## Zn3In2Se6 (R3, no. 146), S_{Se} (site 1 of 4), sublattice concentration 1/18
BEEF-vdW results
calculated max. energy gap near EF: 0.869 eV
calculated energy gap between occupied and unoccupied states: 0.869 eV

## Ba2InSbSe5 (P21, no. 4), S_{Se} (next to 1 In and 2 Sb), sublattice concentration 1/20
hybrid DFT (HSE06) results
remark: doubtful: the cells may differ in a second way, such as a distortion that only some of them made, so their differences needn't come from the stated change
calculated max. energy gap near EF: 1.438 eV
calculated energy gap between occupied and unoccupied states: 1.438 eV
measured: undoped Ba2InSbSe5 (orthorhombic): band gap = 1.92 eV

## tetragonal tungsten trioxide (P4/ncc, no. 130), Au_{W}, sublattice concentration 1/8
hybrid DFT (HSE06) results
remark: doubtful: the run may have ended in a false, metastable or unconverged electronic or spin state
calculated max. energy gap near EF: 1.417 eV
calculated energy gap between occupied and unoccupied states: 0.000 eV
measured: WO3 (P21/c): band gap = 2.6 eV (n-type)

## MgZnGa4O8 (R3m, no. 160), O_{i}[0], 28 atoms/cell
TM results
calculated max. energy gap near EF: 2.070 eV
calculated energy gap between occupied and unoccupied states: 2.070 eV
measured: undoped MgZnGa4O8 (alloy, Fd-3m): band gap = 4.75 eV (optical absorption)